Simulation summary

In experiments on unstrained MoP (P-6m2), the volume is 14.35 Å³/atom (diffraction). DFT (PBEsol) gives WC-type MoP (ε_biax = -2% in the (0001) plane) a volume of 13.8 Å³/atom.
DFT (PBE) gives KNbSe3 (R3m) a lowest optical phonon at the zone centre (negative if imaginary) of 43.24 cm⁻¹.
PET-OMat-S (machine-learned potential) predicts that LiAlS2 (P3m1) (+1.5% biaxial strain in the (0001) plane) has a volume of 20.6 Å³/atom.
DFT (PBE) predicts that KLuAg8Sb4 (C2/m) (at 6 GPa) has a density of states within about 0.4 eV of the Fermi level of 0.196 states/eV per atom.
When SiO2 (P42/mnm) is measured, the optical gap is 8.75 eV (single crystal, 290 K, optical absorption threshold). GW (G0W0 from PBE) predicts that stishovite (SiO2) (P42/mnm) has a theoretical smallest direct gap of 7.553 eV.
GFN1-xTB (tight binding) predicts that W4S3Se4Te (P3m1) has a volume of 18.1 Å³/atom.
WC predicts that Cd4S3Te (P3m1) (ε_biax = -1.2% in the (0001) plane) has a theoretical band gap of 0.00 eV.
DFT-LDA gives AgMgHBr2 (Pmmm) a lowest optical phonon at the zone centre (negative if imaginary) of 31.40 cm⁻¹.
rVV10 predicts that Al2Ge2O5 (P-3m1) (remark: without LO-TO splitting) has a highest zone-center phonon frequency of 628 cm-1.
LAK gives ZnSiN2 (P3m1) (remark: doubtful) a lowest optical phonon at the zone centre (negative if imaginary) of 147.8 cm⁻¹.
DFT (PBE) gives Na2ZnVO4 (P-6m2) a formation energy of -1.65 eV/atom.
DFT (PBE) predicts that NiCo2SiGe (P-6m2) (ε_biax = +3% in the (0001) plane) has a density of states within about 0.2 eV of the Fermi level of 1.073 states/eV per atom, an energy relative to the unstrained cell of 26.34 meV/atom and a mean in-plane stress, positive in tension of 10.62 GPa.
PET-OMAD-S (machine-learned potential) gives WMoN2 (Imm2) an energy relative to the P-6m2 order with 25% unlike pairs of 5.359 meV/atom.
DFT (PBE) predicts that PdCu3InBi (P-6m2) (at 4 GPa) (remark: doubtful) has a density of states within about 0.2 eV of the Fermi level of 0.316 states/eV per atom.
LDA+SOC gives NiSe (P42/mmc) (+3% axial strain along [001] at fixed cross-section) (remark: doubtful: the average over energy may be far from the value at the Fermi level itself, and can even change the other way) a density of states within about 0.2 eV of the Fermi level of 0.812 states/eV per atom.
DFT (PBE) gives Lu2TaNbO8 (P2) a volume of 12.2 Å³/atom.
DFT (PBEsol) predicts that TiTaWN3 (Pm) (at 1.5 GPa) has a volume of 10.0 Å³/atom.
PET-MAD-S 1.6 (machine-learned potential) predicts that PbZnS2 (P3m1) (remark: doubtful: the cell is unstable against strain in DFT) has an elastic constant C11 of 73.75 GPa, an elastic constant C12 of 33.13 GPa, an elastic constant C13 of 21.32 GPa, an elastic constant C33 of 53.47 GPa and an elastic constant C44 of -29.87 GPa.
DFT-LDA gives ReMn2Cu3Al6 (C2/m) a net magnetic moment of 0.38 μB/atom.
r2SCAN meta-GGA predicts that In3Na5O4 (Pmm2) (uniaxial [010] strain of +0.5%) has a volume of 17.8 Å³/atom.
DFT (PBEsol) gives nickelskutterudite (NiAs3) (Im-3) a volume of 17.9 Å³/atom.
bond-order (force field) predicts that Cd2TeSe (Cm) has a volume of 30.6 Å³/atom.
PBEsol0 predicts that Li2SnMoO6 (R-3) has a theoretical band gap of 4.51 eV.
DFT (PBE) predicts that SnGe2Se3 (Cm) has a volume of 25.4 Å³/atom.